How well do first-principles methods describe rhombohedral perovskite LaCoO3?

### Density
| source | value | notes |
|---|---|---|
| r2SCAN+U | 7.32 g/cm³ | calculated |
| r2SCAN | 7.41 g/cm³ | calculated |
| PBEsol | 7.559 g/cm³ | calculated |
| HSE06 | 7.5 g/cm³ | calculated |
| r2SCANh | 7.48 g/cm³ | calculated |
| PBE | 7.24 g/cm³ | calculated |
| LDA | 7.767 g/cm³ | calculated |
| experiment | 7280 kg/m³, or 7.28 g/cm³ | 298 K, from lattice constants |

### Young's modulus
| source | value | notes |
|---|---|---|
| HSE06 | 265 GPa | calculated |
| experiment | 83 GPa | ceramic |

### Formation energy
| source | value | notes |
|---|---|---|
| the learned potential PET-OMATPES, at its own relaxed structure and not DFT's | -2.549 eV/atom | calculated |
| r2SCAN | -2.544 eV/atom | calculated |
| r2SCAN+U | -2.546 eV/atom | calculated |
| r2SCAN+U+rVV10 | -2.547 eV/atom | calculated |
| r2SCANh | -2.604 eV/atom | calculated |
| LDA | -2.672 eV/atom | calculated |
| PBEsol | -2.32 eV/atom | calculated |
| vdW-DF | -2.435 eV/atom | calculated |
| HSE06 | -2.472 eV/atom | calculated |
| r2SCAN+rVV10 | -2.626 eV/atom | calculated |
| PBE | -2.36 eV/atom | calculated |
| experiment | -1232 kJ/mol, or -2.554 eV/atom | formation enthalpy, powder, 298.15 K, acid solution calorimetry |

### Band gap
| source | value | notes |
|---|---|---|
| HSE03 | 2.36 eV | calculated |
| LDA | 0.00 eV | calculated |
| MS2 | 1.01 eV | calculated |
| r2SCAN | 0.47 eV | calculated |
| PBEsol+SOC | 0.00 eV | calculated |
| vdW-DF | 0.00 eV | calculated |
| HSE06 | 2.64 eV | calculated |
| PBE | 0.00 eV | calculated |
| optB88-vdW | 0.00 eV | calculated |
| PBEsol | 0.00 eV | calculated |
| PBEsol+DMFT | 0.00 eV | calculated |
| HSEsol | 0.00 eV | calculated |
| PBEsol+U | 0.78 eV | calculated |
| DD-r2SCANH with spin-orbit coupling | 1.91 eV | calculated |
| experiment | 0.8 eV | perovskite, approximate value |
| experiment | 0.3 eV | at an unstated temperature, by optical conductivity |
| experiment | 0.6 eV | rhombohedral distorted perovskite |

### Highest zone-center phonon (calculated without LO-TO splitting)
| source | value | notes |
|---|---|---|
| r2SCAN+U | 686 cm⁻¹ | calculated |
| experiment | 677 cm⁻¹ | Raman |

### Bulk modulus
| source | value | notes |
|---|---|---|
| HSE06 | 208 GPa | calculated |
| experiment | 150 GPa | high-pressure synchrotron X-ray powder diffraction |